wurtzite magnesium telluride(11-20) slab (space group #186), 11.4 Å film by DFT-HSE06 -> computed Eg^dir 3.461 eV [experiment: bulk MgTe (β, wurtzite, P63mc): band gap 3.49 eV (direct)]
indium(I) bromide (space group #63), atomically thin sheet, 2 layers by HSE06@PBE -> computed Eg^dir 2.165 eV [experiment: bulk InBr (Cmcm): smallest direct gap 2.33 eV (2 K, polarised reflection)]
Cd5STe4 (space group R3m) by DFT-PBE -> computed Eg^dir 0.250 eV
BiSb5Se2Te7 (space group Cm), sheet, 1 layer by r²SCAN+rVV10 -> computed Eg^dir 1.020 eV